Calculated properties

CuAgIn4 in P4/mmm
functional: SevenNet-l3i5 (machine-learned potential)
remark: without LO-TO splitting
ω_max(Γ): 137 cm⁻¹

silicon phosphide in R3m, +1% uniaxial strain along [1-100]
functional: SevenNet-l3i5+D3(BJ) (machine-learned potential)
cell volume per atom: 19.7 Å³/atom
lab value: unstrained SiP (Cmc21): volume 20.64 Å³/atom (293 K, diffraction)

Ca4BiTe2Br in I4/mmm
functional: LDA
hole effective mass (harmonic mean over directions): 0.396 m_0

SrCdF4 in I41/a
functional: PET-MAD-S 1.6+D3(BJ) (machine-learned potential)
remark: doubtful
elastic modulus C44: 20.46 GPa
νH: 0.379
polycrystalline longitudinal elastic wave velocity vl: 4.773 km s⁻¹
polycrystalline shear wave velocity: 2.111 km s⁻¹
Debye temperature from elastic constants: 291.7 K

Mg4ZnGa in P4/mmm
functional: rev-vdW-DF2
cell volume per atom: 19.8 Å³/atom

BaZnGa2Al in I-4m2, -2% uniaxial strain along [001]
functional: r2SCAN
average DOS within approximately ±0.2 eV of the Fermi level: 0.338 states/eV per atom
E_strain: 2.009 meV/atom
stress along the uniaxial loading direction (positive for tension): -1.431 GPa

AgAlGeSe2S2 in C2
functional: r2SCAN
static εr: 8.8

Fr5CuO2Po in P4/mmm
functional: PBEsol
elastic modulus C44: 3.80 GPa
νH: 0.348
polycrystalline longitudinal elastic wave velocity vl: 2.036 km s⁻¹
polycrystalline shear wave velocity: 0.983 km s⁻¹
Debye temperature from elastic constants: 97.06 K